DFT results

Q: What does DFT-HSE06 give for BaPdF₄ (I4/mcm, #140)?
A: The total magnetic moment per atom is 0.00 μB per atom.

Q: What does HSE06, as a correction to r²SCAN+rVV10 give for the (010) surface of BeGeN2 (Pna21)?
A: The HSE06 ionization potential of the most stable surface is 6.88 eV and the depth of the HSE06 conduction band minimum below the vacuum level is 1.82 eV.

Q: What does DFT-r2SCAN give for the (010) surface of Mg4ZnSe5 (Cmc21)?
A: The E_surf is 0.47 J m⁻².

Task: estimate the DFT-r2SCAN result for a (0001) slab of C36 TaCo₂.
Answer: energy of fluorine adsorption with the regularized-restored SCAN (r²SCAN) functional -2.075 eV

Task: estimate the DFT-r2SCAN result for a (1 0 0) slab of CaBi₆O₄(PO₄)₄ (P1̄, #2).
Answer: r2SCAN E_ads(H₂, molecular) -0.07 eV

Q: What does r²SCAN+rVV10 give for CuAlSnSe₄ (I4̄, #82)?
A: The mass per unit volume is 5.07 g/cc, the energy relative to competing phases is 10 meV atom⁻¹ and the cohesive energy E_c is 3.75 eV per atom.

Task: estimate the DFT-r2SCAN result for Ca₂CuO₃ (Immm, #71).
Answer: total magnetic moment per atom 0.00 μB per atom

Task: estimate the HSE06 with spin-orbit coupling result for galenobismutite (PbBi₂S₄).
Answer: HSE06 direct–fundamental gap difference including SOC 0.10 eV and spin–orbit lowering of the HSE06 gap E_g 0.48 eV

Task: estimate the r²SCAN+U result for the (10-1-2) surface of Y7InCr8Te8O48 (P-1) (remark: may be polar).
Answer: E_surf 1.34 J m⁻²

Task: estimate the r²SCAN+rVV10 result for a (011̄2) slab of Pd₄Zn (R3̄m, #166).
Answer: WF 4.95 eV

Q: What does DFT-HSE06 give for Ga2GeS (I-42d)?
A: The calculated band gap is 1.65 eV.

Task: estimate the r²SCAN+rVV10 result for a (1 0 2̄) slab of Pd₅Se₄ (P2₁/c, #14).
Answer: E_surf 0.78 J m⁻²

Task: estimate the DFT-HSE06 result for ordered GeTe₀.₅Se₀.₅ (R3̄m, #166).
Answer: calculated direct gap E_g^dir 0.53 eV

Task: estimate the DFT-r2SCAN result for CaCu5-type ThNi₅.
Answer: formation energy per atom -0.36 eV per atom
Experiment gives it a formation enthalpy of -209 kJ/mol (give or take 0.02, by direct synthesis calorimetry).

Task: estimate the r²SCAN+rVV10 result for YPd₃Al₂ (P6₃/mmc, #194).
Answer: total magnetic moment per atom 0.00 μB per atom

Task: estimate the DFT-HSE06 result for TiSnO₄ (I4₁md, #109).
Answer: formation energy per atom -2.39 eV per atom